Simulation summary

- FePt2Sn4 [No. 2]: HISS D(E) averaged from about 0.4 eV below to about 0.4 eV above EF 0.242 states/eV per atom, largest single-site spin moment (m_max) 3.228 μB
- Pd3C [No. 167]: r²SCAN E_f 0.1 eV/atom
- BaCa2Mg [No. 123]: r²SCAN D(E) averaged from about 0.2 eV below to about 0.2 eV above EF 1.213 states/eV per atom, Fermi-surface average of vF 2.854 10⁵ m/s
- PtTeSe4 [No. 2]: r2SCAN+rVV10 (remark: doubtful: the gap is so narrow that the bands may be crossed or inverted) theoretical energy gap 0.1 eV
- SrAsH [No. 11], (110) facet, 15.8 Å thick film: GGA-PBEsol theoretical energy gap 0.5 eV
- Fe5Ga [No. 65]: HSE12 magnetization M 2.4 μ_B/atom
- LaTl5S4 [No. 2], neutral O_i, cell size N_atoms = 30: r²SCAN maximum atomic displacement in the host lattice 1.044 Å
- La4Sn2O [No. 139], (100) facet, 7.2 Å thick film: r2SCAN+D3(BJ)-ATM electron work function 2.9 eV
- B20 CrGe [P213], (001) surface, 4.7 Å film: GGA-PBEsol magnetization M 0.0 μ_B/atom
- Cd3SSeTe [No. 44], (100) facet, 6.5 Å thick film: r²SCAN EA 4.0 eV
- HfB2 [P-3m1], Er substituting for Hf, 1 in 18: GGA-PBEsol a-axis length 3.133 Å, unit-cell edge length c 3.460 Å, doped-site bond distance d_avg, averaged over the 12 nearest neighbours 2.518 Å, relative change in volume per atom 0.716 %
- Al2Ti2GeO9 [No. 12]: SevenNet-l3i5 (machine-learned potential) Voigt–Reuss–Hill shear modulus 59.65 GPa, Young's modulus (Voigt–Reuss–Hill average) 153.4 GPa, Hill-averaged Poisson ratio 0.286
- Ag6Cu [No. 139], Au_Ag (site 1 of 3), 1/30 substitution: SOGGA11 substitution energy -0.2 eV
- MgSc2CSb [No. 10], Si_C, 1/6 substitution: OFR2 D(E) averaged from about 0.4 eV below to about 0.4 eV above EF 0.514 states/eV per atom
- Mg2Si (dimagnesium silicide) [No. 129], (100) facet, 8.3 Å thick film: GGA-PBEsol E_surf 0.8 J/m²
- GaBPSb [No. 156]: r²SCAN a-axis length 3.757 Å, unit-cell edge length c 6.288 Å
- Zn3S2Te [No. 186], (10-10) facet, 6.8 Å thick film: optPBE-vdW (remark: doubtful: it includes the strain energy of another functional's geometry) E_surf 0.6 J/m²
- Cu3Al2 [No. 166], (10-11) facet, 7.0 Å thick film: GGA-PBEsol E_surf 1.4 J/m²
- HfNiGe2 [No. 31], (100) facet, 3.9 Å thick film: r²SCAN theoretical energy gap 0.0 eV
- In5AlP2As4 [No. 156], Ti_In (site 2 of 5), 20% Ti-doped: r²SCAN a-axis length 4.171 Å, unit-cell edge length c 20.71 Å, doped-site bond distance d_avg, averaged over the 4 nearest neighbours 2.529 Å, relative change in volume per atom -2.240 %
- Ba3Ag2Sn2 [No. 12], (010) facet, 9.9 Å thick film: AM05 electron work function 1.8 eV
- Sn2PtS5Se [No. 8], ultrathin sheet, 1L: r2SCAN+D3(BJ) E_f -0.5 eV/atom
- V4NiGa [No. 65], (100) facet, 3.9 Å thick film: MVS D(E) averaged from about 0.2 eV below to about 0.2 eV above EF 1.236 states/eV per atom
- Hf2Ta2CN3 [No. 164], (11-20) facet, 6.1 Å thick film: GGA-PBEsol electron work function 4.2 eV
- Ti2MoAu [No. 123], (110) facet, 11.3 Å thick film: r2SCAN+SOC electron work function 4.3 eV
- In3AlP2Sb2 [No. 42]: HSE theoretical largest gap near EF 0.694 eV, theoretical HOMO-LUMO gap 0.694 eV
- zircon-type ZrSiO4: GGA-PBEsol Voigt–Reuss–Hill shear modulus 101.5 GPa, Young's modulus (Voigt–Reuss–Hill average) 264.1 GPa, C11 403.9 GPa, C12 69.50 GPa, C13 150.1 GPa, C33 466.9 GPa; vs experimental value: shear modulus = 109.3 GPa (single crystal, 295 K, Voigt-Reuss-Hill average of measured adiabatic elastic constants), Young's modulus = 210 GPa (zircon), C11 = 423.7 GPa (ultrasonic pulse superposition and phase comparison), C12 = 70.3 GPa (ultrasonic pulse superposition and phase comparison), C13 = 154.2 GPa (zircon, single crystal, 298 K), C33 = 490 GPa (ultrasonic pulse superposition and phase comparison)
- MnFe4Ni5 [P4/m], (110) surface, 7.8 Å film: r²SCAN D(E) averaged from about 0.2 eV below to about 0.2 eV above EF 0.594 states/eV per atom, electron spin polarization in an energy window around EF -55.06 %, largest single-site spin moment (m_max) 3.653 μB
- Sr2MnO3F [No. 129], (100) facet, 5.7 Å thick film: r²SCAN (remark: not the ground state) E_surf 1.0 J/m²
- Hf4S4SeTe3 [No. 156], P_S (site 2 of 4), 1/12 substitution: rVV10 substitution energy 2.2 eV
- β-chromium heminitride, Mn_Cr, 1/18 substitution: GGA-PBEsol D(E) averaged from about 0.4 eV below to about 0.4 eV above EF 1.056 states/eV per atom, electron spin polarization in an energy window around EF -0.22 %, net μ_spin per cell 0.826 μB, largest single-site spin moment (m_max) 1.222 μB
- Ca2Zn3 [No. 71], (100) facet, 6.6 Å thick film: HSE electron work function 3.0 eV